Simulation summary

Formula	Symmetry	Case	Theory	Remark	Result	measured
V2SiO5	I41/amd	-	hybrid DFT (HSE06)	-	HSE06 BTE mean free path Λ50 at 50% thermal conductivity accumulation at 300 K 21.1 nm; four-phonon scattering fraction for heat-carrying phonons at 300 K (BTE, HSE06) 5.6 %	-
Ruddlesden-Popper Sr3Mo2O7	I4/mmm	-	r2SCAN, with independent particles	-	imaginary part of the film's refractive index at 365 nm 0.13; Re(ñ) of the film at 365 nm 2.01	-
Ti8C2N3	C2/m	-	DFT (r2SCAN)	-	net magnetization 0.00 μB per atom	-
(0 1 0)-oriented Ti10O13 surface	C2/m	-	DFT (r2SCAN)	-	γ_surf 1.02 J m⁻²	-
pyrite-type GeN2	-	-	DD-r2SCANH with spin-orbit coupling	-	excess of the smallest direct bandgap over the fundamental bandgap at the DD-r2SCANH level 0.51 eV	-
As4O5Cl2	P21/c	-	r2SCAN+rVV10	-	highest Γ-point phonon frequency without LO–TO splitting 855 cm-1	-
ilmenite-type MgGeO3	-	element: O	harmonic phonons in HSE06 (as a correction to r2SCAN's)	-	lowest HSE06 optical phonon frequency at Γ (negative if imaginary) 205 cm-1; highest Γ-point phonon frequency without LO-TO splitting (HSE06) 724 cm-1; minimum phonon frequency over cell-doubling q-points from HSE06 (negative values denote imaginary frequencies) 117 cm-1; wavenumber of the largest imaginary mode at the HSE06 level (written as negative, 0 if absent) 0 cm-1; upper limit of the phonon spectrum calculated with HSE06 760 cm-1; first moment of the normalized HSE06 phonon DOS 430 cm-1	highest zone-centre phonon 722 cm⁻¹ (powder, Raman and infrared spectroscopy)
Y3MnO7	C2221	-	hybrid DFT (HSE06)	-	calculated minimum direct band gap 1.87 eV; calculated SOC-corrected band gap 1.87 eV	-
Cr2TiSe4	C2/m	-	DFT (r2SCAN)	-	density ρ 5.46 g/cm^3; E_hull (compound itself excluded from the hull) -3 meV atom⁻¹; cohesive energy (E_coh) 4.12 eV atom⁻¹; N(EF) 0.11 per eV per atom	-
SrLa2Se4	I-42d	-	perturbation theory (r2SCAN)	-	AMSET input high-frequency relative permittivity 7.4	-
Th2CN	R-3m	-	DFT (r2SCAN)	-	formation energy from the elements -1.10 eV atom⁻¹	-
Ti3N2	C2/m	-	DFT (r2SCAN)	-	formation energy from the elements -1.66 eV atom⁻¹	-
Zr4N5	I4/m	-	r2SCAN, harmonic	-	softest optical mode frequency at the Γ point (r2SCAN, negative for an unstable mode) 85 cm-1; max. phonon frequency at q = 0 (r2SCAN, without NAC) 573 cm-1; lowest r2SCAN phonon frequency at zone-boundary points q = G/2 (negative if imaginary) 53 cm-1; phonon ω_min (r2SCAN, negative if imaginary, else 0) 0 cm-1; maximum phonon energy ħω_max (r²SCAN) 643 cm-1; average phonon frequency (r2SCAN) 346 cm-1	-
KLiGeF6	P312	-	r2SCAN+rVV10	-	shear modulus of elasticity 17 GPa; Young's modulus 44 GPa	-
Rb2IrN2	P-3m1	-	DFT (r2SCAN)	-	atomic volume 25.4 Å³ per atom	-
TiS2	Pnma	-	DFT (r2SCAN)	-	atomic volume 16.1 Å³ per atom	TiS2 (C2/m): volume 39.12 Å³/atom (diffraction)
(10-10)-oriented CaScSbTe surface	P63mc	-	r2SCAN+rVV10	-	γ_surf 0.72 J m⁻²	-
(0 1 1)-oriented InOF surface	Fddd	another cut	DFT (r2SCAN)	may be polar	γ_surf 1.27 J m⁻²	-
Ba4SiAs4	P-43n	-	r2SCAN+rVV10	-	density ρ 4.92 g/cm^3; E_hull (compound itself excluded from the hull) -31 meV atom⁻¹; cohesive energy (E_coh) 4.12 eV atom⁻¹	-
ZnMoO2	C2/m	(100) surface	DFT (r2SCAN)	-	γ_surf 0.92 J m⁻²	-
LiV4O10	P1	-	r2SCAN+U	-	atomic volume 14.0 Å³ per atom	-
LiV2N3	C2/m	-	DFT (r2SCAN)	-	shear modulus of elasticity 183 GPa; Young's modulus 437 GPa	-
DySbO4	P-1	temperature: 300, mass of: Sb, mass: 180.9	Boltzmann equation in r2SCAN, with Sb's mass set to 180.9	-	average lattice thermal conductivity at 300 K (BTE, r2SCAN) with the atomic mass of one element changed 5.62 W/m-K; maximum directional κL at 300 K from the r2SCAN phonon Boltzmann transport equation with one element's mass modified 6.55 W/m-K; minimum over directions of the lattice thermal conductivity κl at 300 K from r2SCAN Boltzmann transport with mass substitution on one element 4.09 W/m-K; κL,max/κL,min at 300 K (r²SCAN, BTE, mass of one element modified) 1.60; direction-averaged κL at 300 K without isotope scattering (r2SCAN phonon BTE, modified atomic mass for one element) 5.63 W/m-K; mean relative phonon linewidth at 300 K (BTE, r2SCAN, one element's mass changed) 1.46 %	-
BaMg5Al2	Immm	-	DFT (r2SCAN)	-	formation energy from the elements -0.11 eV atom⁻¹	-